Task: estimate the r²SCAN result for Sn2TlV9 [P-3c1].
Answer: bulk modulus K 114 GPa

Task: estimate the r²SCAN result for Fe4Ir3Ga [P-6m2].
Answer: bulk modulus K 202 GPa

Q: What does r²SCAN give for Os2Hg2O7 [Fd-3m]?
A: The bulk modulus K is 192 GPa.

Q: What does r²SCAN give for antifluorite dimagnesium germanide?
A: The bulk modulus K is 56 GPa.
When it is measured, the bulk modulus is 54.6 GPa (Voigt average from measured stiffnesses).

Q: What does r2SCAN+rVV10 give for B24C3O2 [Cm]?
A: The bulk modulus K is 243 GPa.

Task: estimate the r2SCAN+U result for Tc2Ta2Cu3LaO12 [Pn-3].
Answer: bulk modulus K 200 GPa

Q: What does r2SCAN+rVV10 give for stannous sulfide (SnS) [P2_13]?
A: The bulk modulus K is 27 GPa.
In the lab, SnS (Pnma) shows a bulk modulus of 38.68 GPa (polycrystal, 97% dense, ultrasonic speeds).

Task: estimate the r2SCAN+U result for MnSnP2O8 [P2_1/m].
Answer: bulk modulus K 44 GPa

Q: What does PBEsol give for BaCo3N2 [P-3m1]?
A: The bulk modulus K is 66 GPa.

Task: estimate the r²SCAN result for Fe6MoTi2 [P6_3/mmc].
Answer: bulk modulus K 162 GPa

Task: estimate the r2SCAN+U result for NiCuKF6 [F-43m].
Answer: bulk modulus K 97 GPa

Task: estimate the r2SCAN+U result for BiZn2FeO5 [P63/mmc].
Answer: bulk modulus K 148 GPa

Task: estimate the r²SCAN result for FeMn2As [Pmmm].
Answer: bulk modulus K 96 GPa

Q: What does r²SCAN give for W3Re2B4C3 [R3m]?
A: The bulk modulus K is 376 GPa.

Task: estimate the r²SCAN result for NiAs-type nickel monotelluride.
Answer: bulk modulus K 54 GPa
Experimentally, NiTe (P63/mmc) has a bulk modulus of 103 GPa.

Q: What does r²SCAN give for Mn3Nb5 [Im-3m]?
A: The bulk modulus K is 195 GPa.

Q: What does PBEsol give for FeNb2 [Pmmm]?
A: The bulk modulus K is 198 GPa.

Task: estimate the r²SCAN result for Pd6NiSr2 [R-3m].
Answer: bulk modulus K 98 GPa

Q: What does r2SCAN+U give for diiron nickel tetraoxide (NiFe2O4) [Pmma]?
A: The bulk modulus K is 178 GPa.
When NiFe2O4 (Fd-3m) is measured, the bulk modulus is 198.2 GPa (single crystal, from measured single-crystal elastic constants).

Q: What does r²SCAN give for Mn4As2HBr [P-4m2]?
A: The bulk modulus K is 47 GPa.

Q: What does MS2 give for Cu2Y [Imma]?
A: The bulk modulus K is 90 GPa.

Q: What does r2SCAN+U give for trititanium pentaoxide (Ti3O5) [Cm]?
A: The bulk modulus K is 180 GPa.

Q: What does r2SCAN+rVV10 give for SnPbSe3 [P2_1/m]?
A: The bulk modulus K is 20 GPa.

Task: estimate the r2SCAN+D4 result for C14H8N2Se [P21].
Answer: bulk modulus K 10 GPa

Q: What does r²SCAN give for Co2Mg2H [P4/mmm]?
A: The bulk modulus K is 85 GPa.

Q: What does r²SCAN give for Mg5I2O12 [R-3]?
A: The bulk modulus K is 136 GPa.

Task: estimate the r²SCAN result for WScMgNaO6 [P2_1].
Answer: bulk modulus K 147 GPa

Q: What does r²SCAN give for AgFe [P4/mmm]?
A: The bulk modulus K is 128 GPa.